Computed values

HSE06+D3 predicts that Sn4As3 (space group R-3m, rhombohedral) (remark: the same as without the splitting, since it is a metal in HSE06+D3) has a highest Γ-point phonon frequency including LO-TO splitting of 181 cm-1.
GGA-PBEsol predicts that In3Gd (space group Pm-3m, cubic) has a ΔH_f of -0.50 eV/atom.
When BiTeI (P3m1) is measured, the highest zone-centre phonon is 150 cm⁻¹ (trigonal layered ambient-pressure phase, single crystal, polarised Raman spectroscopy). DFT-LDA predicts that bismuth telluroiodide (space group P3m1, trigonal) (remark: without LO-TO splitting) has a highest Γ-point phonon frequency of 152 cm-1.
PBE0 gives NbCo3 (space group P63mc) a spin moment per Nb atom of 0.53 μ_B and a spin moment per Co atom of 2.16 μ_B.
When Ce2O3 (P321) is measured, the volume is 15.80 Å³/atom (diffraction). GGA-PBE gives hexagonal cerium(III) oxide a volume per atom of 15.5 Å^3/atom.
Experimentally, Al2Ca (Fd-3m) has a bulk modulus of 47 GPa. r2SCAN, Reuss's bound at 300 K gives MgCu2-type Al2Ca a K_0 of 57 GPa.
G0W0@HSE06 gives Ga3Nd3Ge2O10S3 (space group P-62c, hexagonal) (based on the r2SCAN crystal structure) (remark: 4f levels left out) a computed energy gap of 5.68 eV.
Measurements on FeS2 (Pa-3) find a formation enthalpy of -178.2 kJ/mol, or -0.6156 eV/atom. MACE-MPA-0 (a learned potential that was trained on PBE), at its own relaxed structure and not DFT's predicts that pyrite FeS2 (space group Pa-3) has a ΔH_f of -0.47 eV/atom.
PBE+D3 predicts that Li2Pt3B (space group P4332) has a ΔH_f of -0.58 eV/atom.
r2SCAN+D4 gives portlandite calcium hydroxide a highest Γ-point phonon frequency including LO-TO splitting of 3815 cm-1.
revPBE predicts that trirutile-type nickel tantalate has an electronic part of the relative permittivity (ε_el) of 6.43.
r2SCAN meta-GGA predicts that red bronze KMo3O9 (space group C2/m) has a magnetic moment of 0.00 μ_B/atom.
B3LYP predicts that cubic potassium zinc fluoride has a computed smallest direct band-gap energy E_g,dir of 7.85 eV.
HSE06 hybrid DFT gives orthorhombic dinickel silicide an elastic stiffness coefficient c33 of 369 GPa, an elastic stiffness coefficient c44 of 64.3 GPa and an elastic stiffness coefficient c66 of 98.4 GPa.
PBE0 gives cubic perovskite potassium cobalt fluoride a computed energy gap of 5.90 eV.
r2SCAN meta-GGA predicts that potassium trimolybdate (space group C2/c, monoclinic) has an electronic part of the relative permittivity (ε_el) of 3.15.
Measurements on Sn5Cu6 (C2/c) find a bulk modulus of 84.4 GPa (ultrasonic pulse-echo). vdW-DF2 predicts that Sn5Cu6 (space group C2/c, monoclinic) has a K_0 of 50 GPa.
In experiments on NbC (Fm-3m), the volume is 11.16 Å³/atom (diffraction). PET-MAD (a learned potential that was trained on r2SCAN), at its own relaxed structure and not DFT's predicts that rock-salt NbC (space group Fm-3m) has a volume per atom of 11.4 Å^3/atom.
RPBE predicts that smithsonite (zinc carbonate) (space group R-3c, rhombohedral) has a computed smallest direct band-gap energy E_g,dir of 4.42 eV.
Experiment gives OsSi (P213) a formation enthalpy of -65.2 kJ/mol (298 K). PET-MAD (a learned potential that was trained on r2SCAN), at its own relaxed structure and not DFT's gives FeSi-type osmium monosilicide (space group P213, cubic) a ΔH_f of -0.36 eV/atom.
Experiment gives LiN3 (C2/m) a bulk modulus of 19.1 GPa (equation of state). r2SCAN meta-GGA predicts that lithium azide (space group C2/m, monoclinic) has a K_0 of 40 GPa.
r2SCAN meta-GGA gives Na2ZnSn2S6 (space group Fdd2) a ΔH_f of -0.86 eV/atom.
GGA-PBEsol gives green phase Y211 an electronic part of the relative permittivity (ε_el) of 6.84.
When ErVO4 (I41/amd) is measured, the C11 is 256.6 GPa (Brillouin scattering), the C12 is 53 GPa (Brillouin scattering) and the C13 is 79 GPa (Brillouin scattering). optB88-vdW gives zircon erbium orthovanadate a rigidity modulus μ of the isotropic aggregate of 53.9 GPa, an aggregate Young's modulus of 144 GPa, an isotropic Poisson ratio ν of 0.333, an elastic stiffness coefficient c11 of 264 GPa, an elastic stiffness coefficient c12 of 53.2 GPa and an elastic stiffness coefficient c13 of 88.9 GPa.